First-principles data

- MgZn₂O₃ in P3̄m1, no. 164, (0001) biaxial strain, ε = -0.8%: PBEsol calculated lowest direct bandgap 1.583 eV [experimental value: MgZn2O3 (alloy, P63mc): band gap = 3.99 eV (film, optical transmission)]
- VNiPd in Pmmn, no. 59: r2SCAN V/N 12.7 Å³ per atom
- CuZrF6 in P-3: r2SCAN theoretical density 3.966 g/cm3, mean nearest-neighbor separation 1.974 angstrom, unit-cell parameter a 5.365 angstrom, unit cell dimension c 13.54 angstrom
- TaCu₆Ni₂ in C2/m, no. 12: PBEsol E_form -0.03 eV per atom